{"compound": "NbMoNi3Si", "space_group": "R3m, No. 160", "method": "r²SCAN", "volume [Å³/atom]": 12.4}
{"compound": "ZrMnGe", "space_group": "I4/mmm, No. 139", "method": "r²SCAN", "volume [Å³/atom]": 17.3}
{"compound": "In2Ti2Ta2N3", "space_group": "R-3m, No. 166", "method": "r²SCAN", "volume [Å³/atom]": 13.6}
{"compound": "Ti9Ga4B12", "space_group": "P-6m2, No. 187", "method": "r²SCAN", "volume [Å³/atom]": 10.9}
{"compound": "Na2Th2Ir5Si5", "space_group": "P4/nmm, No. 129", "method": "r2SCAN+rVV10", "volume [Å³/atom]": 19.0}
{"compound": "Ni21InB20", "space_group": "Pm-3m, No. 221", "method": "r²SCAN", "volume [Å³/atom]": 8.6, "measured": "volume 8.79 Å³/atom (293 K, diffraction)"}
{"compound": "AgMn16O48Cl15", "space_group": "Pm, No. 6", "method": "HSE06+D3", "volume [Å³/atom]": 17.4}
{"compound": "Ra2InTaO6", "space_group": "Fm-3m, No. 225", "method": "r²SCAN", "volume [Å³/atom]": 14.8}
{"compound": "Sc6Pd16Si7", "space_group": "Fm-3m", "method": "r²SCAN", "volume [Å³/atom]": 15.5}
{"compound": "NbPd3Te", "space_group": "Amm2", "method": "r²SCAN", "volume [Å³/atom]": 19.4}
{"compound": "CuV2O5", "space_group": "P-1, No. 2", "method": "r2SCAN+U", "volume [Å³/atom]": 11.4}
{"compound": "Hf6Hg4C5", "space_group": "P-3m1, No. 164", "method": "r²SCAN", "volume [Å³/atom]": 15.9}
{"compound": "FeNiPt", "space_group": "Imm2, No. 44", "method": "r²SCAN", "volume [Å³/atom]": 12.8}
{"compound": "AgFe(CO3)(SeO3)", "space_group": "R3, No. 146", "method": "r2SCAN+U", "volume [Å³/atom]": 11.9}
{"compound": "LuGa3", "space_group": "P6_3/mmc, No. 194", "method": "r²SCAN", "volume [Å³/atom]": 18.2, "measured": "LuGa3 (Pm-3m): volume 18.11 Å³/atom (diffraction)"}
{"compound": "PbTa2O6", "space_group": "P-31m, No. 162", "method": "r²SCAN", "volume [Å³/atom]": 14.5}